| Compound | Space group | System | Functional | Calculated band gap Eg [eV] | observed |
|---|---|---|---|---|---|
| MgCdZn2S4 | Cm | - | PBEsol | 1.87 | - |
| Cu2CdGeS2Te2 | C2 | - | DD-r²SCANH | 1.00 | - |
| PtNiO4 | P2/m | - | M06-SX | 2.22 | - |
| Sb2S2Te | R-3m | -1.5% biaxial strain in the (0001) plane | TASK | 1.34 | - |
| Cu3GeS4 | I-42m | in the Ag3GeS4 lattice | HSE06 | 0.00 | - |
| Mg2STe | P3m1 | ε_[0001] = -1%, uniaxial | HSE06 | 2.45 | - |
| BaAg2SnS2Te2 | C2 | - | HSE06 | 1.49 | - |
| Sc4SnO8 | C2/m | in the Ga4SnO8 lattice | PBEsol | 4.09 | - |
| RaMgBiH | P3m1 | - | DD-r²SCANH | 2.36 | - |
| BaCa2S3 | P-3m1 | - | PBE0 | 3.73 | - |
| Cu2SnGeP4 | I-4 | - | HSE06 | 0.00 | - |
| Ba2CaWO6 (barium calcium tungsten oxide) | C2/m | - | LDA | 2.82 | Ba2CaWO6 (I4/m): band gap = 3.6 eV (powder, diffuse reflectance) |
| Al4As3Sb | Pmm2 | -0.5% biaxial strain in the (001) plane | HSE06 | 1.45 | - |
| AlN (aluminium nitride) | Fm-3m | ε_biax = -3.6% in the (001) plane, all other strains zero | HISS | 6.85 | unstrained AlN (P63mc): band gap = 5.9 eV |
| RbNa2H3 | Immm | +1.5% strain along the [001] axis, no transverse cell relaxation | HSE06 | 4.04 | - |
| CdGa4As4Te | R3m | - | HSE06 | 0.46 | - |
| B3As2Sb | Imm2 | ε_[010] = +3%, uniaxial | DD-r²SCANH | 1.15 | - |
| V5Ru | Cmmm | +0.75% biaxial strain in the (100) plane | SG4 | 0.00 | - |
| orthorhombic ruthenium diboride | - | ε_biax = +1% in the (010) plane, all other strains zero | MGGAC | 0.00 | unstrained RuB2 (Pmmn): band gap = 0 eV (a metal, no gap) |
| Hf3PtS7Te | R3m | - | PBEsol | 0.23 | - |
| Ga3AlP3N | Pmm2 | - | HSE06 | 0.65 | - |
| CaZnSn | P63/mmc | - | r²SCAN+SOC | 0.00 | - |
| Ba2MgB2O6 | C2/m | - | DD-r²SCANH | 8.45 | - |
| BeZn3SeTeS2 | Pmm2 | - | HSE06 | 2.04 | - |
| LiHfNO | P-6m2 | - | HSE06 | 2.74 | - |
| 8H-SiC | P63mc | at 5 GPa | GLLB-SC | 3.04 | SiC (8H, P63mc) at ambient pressure: band gap = 2.86 eV (indirect, exciton gap) |
| NaLiZnSe2 | P3m1 | - | mBJ | 2.67 | - |
| KAg3ZrSe4 | P-43m | - | PBEsol+SOC | 1.08 | - |
| V3Ag4 | P6/mmm | - | HSE06 | 0.00 | - |
| AuGaSn | F-43m | - | M06-SX | 0.00 | - |
| In6Al2O | Fm-3m | in the Sc6Al2O lattice | r²SCAN+rVV10 | 0.00 | - |
| B2NP | P-4m2 | +1.6% biaxial strain parallel to (001) | LAK | 1.15 | - |